First-principles data

As measured, unstrained GeO2 (P42/mnm) has an electronic permittivity of 4.1 (in the basal plane). As measured, unstrained GeO2 (tetragonal, rutile, P42/mnm) has a refractive index of 2.05. DFT-PBEsol predicts that tetragonal germanium(IV) oxide in P42/mnm, tetragonal (on the lattice of TiO2) (remark: doubtful) has a mean electronic relative permittivity of 5.091 and a long-wavelength refractive index (mean over directions) of 2.256.
In experiments on BaYCo4O7 (P63mc), the volume is 13.54 Å³/atom (diffraction). PBE+U predicts that orthorhombic Y-114 in Cmc21, orthorhombic has a volume of 14.0 Å³/atom.
DFT-PBEsol gives monoclinic Si4C in C2/m, monoclinic (at 3 GPa) a lattice constant a of 11.65 Å, a lattice constant b of 3.559 Å, a lattice constant c of 8.651 Å, a density of 2.640 g/cm³, a mean distance to the nearest neighbour of 2.049 Å and a shortest distance from C to its first shell of neighbours of 1.879 Å.
DFT-PBEsol gives monoclinic YLuTa2O8 in P2, monoclinic (+3% biaxial strain in the (001) plane) a lattice constant a of 5.217 Å, a lattice constant b of 5.542 Å, a lattice constant c of 5.147 Å, a density of 8.460 g/cm³, a mean distance to the nearest neighbour of 1.980 Å and a shortest distance from O to its first shell of neighbours of 1.889 Å.
DFT-PBE gives cubic AgInSn in F-43m, cubic a volume of 27.7 Å³/atom.
DFT-PBE gives cubic Co2FeAl in Fm-3m, cubic a volume of 11.6 Å³/atom.
PBEsol+D3(BJ) predicts that AgInCuSn in Pm has a density of states within about 0.2 eV of the Fermi level of 0.366 states/eV per atom.
SevenNet-l3i5 (machine-learned potential) gives LaAlNb2O8 in C2 a lowest optical phonon at the zone centre (negative if imaginary) of -33.39 cm⁻¹.
MACE-MPA-0 (machine-learned potential) predicts that orthorhombic Pb4CGe3 in Amm2, orthorhombic has a shear modulus (Hill average) of 15.70 GPa and a Young's modulus (Hill average) of 42.03 GPa.
PET-OMat-S (machine-learned potential) gives BeCdHgSe3 in P3m1 a lowest optical phonon at the zone centre (negative if imaginary) of 22.29 cm⁻¹.
PET-MAD-S 1.6 (machine-learned potential) gives trigonal Si3Ge2Sn in P3m1, trigonal (+1% biaxial strain in the (0001) plane) (remark: without LO-TO splitting) a top optical phonon of 468 cm-1.
SevenNet-0+D3(BJ) (machine-learned potential) predicts that 1T-SnSe2 in P-3m1 (+1.5% uniaxial strain along [1-100]) has an energy relative to the unstrained cell of 1.028 meV/atom and a uniaxial stress, positive in tension of 0.884 GPa.
HSE06@PBE gives tetragonal KLaZr2O6 in I-42m, tetragonal (-1.2% biaxial strain in the (001) plane) a calculated smallest direct gap of 5.782 eV.
DFT-PBEsol gives TaNiAl2 in I4/mmm (on the lattice of TaNiGa2) a net moment of 0.00 μB/atom.
Tersoff (force field) predicts that Ge5Si3 in P3m1 (-3.6% uniaxial strain along [0001], other dimensions held) (remark: without LO-TO splitting) has a top optical phonon of 522 cm-1.
DFT (LDA) predicts that rhombohedral NaBa3BiO6 in R-3c, rhombohedral (-2% uniaxial strain along [1-100]) has a volume of 16.6 Å³/atom.
DFT-PBEsol gives B2 LaMg a density of states within about 0.2 eV of the Fermi level of 0.999 states/eV per atom and a mean Fermi velocity of 3.646 10⁵ m/s.
DFT-PBE predicts that hexagonal CaFCl in P63/mmc, hexagonal has a lattice constant a of 3.926 Å, a lattice constant c of 8.414 Å, a density of 2.795 g/cm³, a mean distance to the nearest neighbour of 2.542 Å, a shortest distance from Cl to its first shell of neighbours of 3.092 Å and a longest distance from Cl to its first shell of neighbours of 3.092 Å.
PBE+D3 predicts that monoclinic HgZn3S3Te in Cm, monoclinic has a volume of 23.3 Å³/atom.
PET-OMat-S (machine-learned potential) gives monoclinic Cd3Mg3S5Se in Cm, monoclinic a lowest optical phonon at the zone centre (negative if imaginary) of 42.08 cm⁻¹.
r2SCAN+D4 predicts that tetragonal AgIn in P4/mmm, tetragonal (+2.4% biaxial strain in the (001) plane) has a volume of 20.6 Å³/atom.
MACE-MPA-0 (machine-learned potential) gives tetragonal Zn4ZrBi2As2 in P4/mmm, tetragonal a lowest optical phonon at the zone centre (negative if imaginary) of 21.23 cm⁻¹.
DFT-r2SCAN predicts that SnCO4 in P321 has a density of 3.710 g/cm³, a mean distance to the nearest neighbour of 1.611 Å, a lattice constant a of 4.648 Å, a lattice constant c of 9.314 Å and a mean distance from the C site to its 4 nearest neighbours of 1.448 Å.
DFT-PBE gives YScN2 in P3m1 (+2% uniaxial strain along [0001]) a lattice constant a of 3.323 Å, a lattice constant c of 16.65 Å, a density of 5.066 g/cm³, a mean distance to the nearest neighbour of 2.353 Å, a shortest distance from N to its first shell of neighbours of 2.320 Å and a longest distance from N to its first shell of neighbours of 2.417 Å.